Calculated properties

La2NiSnO6 in P21/c, (010) surface, 11.6 Å film / DFT-PBE / highest spin magnetic moment among all atomic sites 1.538 Bohr magnetons
LaO6Sc2Y in Cm, no. 8 / MACE-MPA-0 (machine-learned potential) / lowest zone-center optical phonon frequency (negative if imaginary) 71.17 1/cm
K3TaNb2O9 in Amm2, neutral O vacancy (site 4 of 5), 30-atom cell, from the pure elements / SCAN (remark: doubtful: it includes the strain energy of another functional's geometry) / energy of formation 6.1 eV
Ga2GeTe4, neutral missing tellurium atom (next to 6 Ga) in a sheet, periodic cell with 28 atoms / DFT-PBE (remark: doubtful) / work function 3.9 eV
Al2B3GaN3P3 in P31m, no. 157 / DFT-PBE / a 5.515 Å / c 5.357 Å / D_calc 3.425 g/cm³ / average nearest-neighbor distance 1.780 Å / mean interatomic distance between aluminum and its 3 nearest neighbouring atoms 1.910 Å
LaOF in F-43m / DFT (LDA) (remark: doubtful: it includes the strain energy of another functional's geometry) / heat of formation -4.0 eV atom⁻¹ [expt.: LaOF (R-3m): formation enthalpy -1211 kJ/mol (powder, 298 K, oxide melt drop solution calorimetry)]
silica, (110) film, approx. thickness 11 Å, S instead of the outermost O / hybrid DFT (HSE06) / theoretical minimum vertical band gap 4.349 eV
zinc-blende GaP in F-43m, (110) surface, 9.6 Å film / SCAN (remark: doubtful: it includes the strain energy of another functional's geometry) / surface energy σ 0.9 J m-2 [expt.: surface energy 1.9 J/m² (zinc-blende, (110) face)]